Simulation summary

CrMnO6Sc2 (P21/c) by r²SCAN -> maximum spin polarization of the current over all directions 0.0 %, maximum altermagnetic spin splitting 0.00 eV, mean altermagnetic spin-splitting energy ⟨ΔE⟩ 0.000 eV, altermagnetic (AM) stabilisation energy ΔE = min(E_non-AM) − min(EAM) -0.5 meV per magnetic atom
MnNiY (Cmcm) by r²SCAN -> mass density 6.51 g/cm^3, formation energy ΔEcp relative to the most competing phases 32 meV atom⁻¹, cohesive energy of the solid 4.23 eV per atom, electronic DOS g(EF) 0.63 per eV per atom
CoF3H3O (R3c) by r²SCAN -> maximum magnetic moment on an individual atom 2.61 μ_B, net magnetization 0.00 T, energy by which FM order is favored over the best competing order -49 meV per magnetic atom
beta-MnO2 (P42/mnm) by r²SCANh -> r²SCANh bandgap Eg 1.50 eV [expt.: band gap = 0.26 eV (powder)]
CoS (R-3m) by r²SCAN -> ΔEf -0.35 eV per atom [expt.: CoS (α): formation enthalpy = -19.8 kcal/mol (298 K)]
AgBrCuI (P63mc) by r²SCAN+rVV10 -> ΔEf -0.30 eV per atom
rutile-type F2Pd, transition: Néel by r²SCAN linear response -> paramagnetic Curie temperature θp from linear-response theory -413 K, magnon bandwidth from linear-response theory 124 meV, magnon velocity from linear response 47.6 km s⁻¹
Co2Cs2O5 (Cmcm) by r²SCAN+U -> maximum magnetic moment on an individual atom 2.80 μ_B, net magnetization 0.00 T, energy by which FM order is favored over the best competing order -455.4 meV per magnetic atom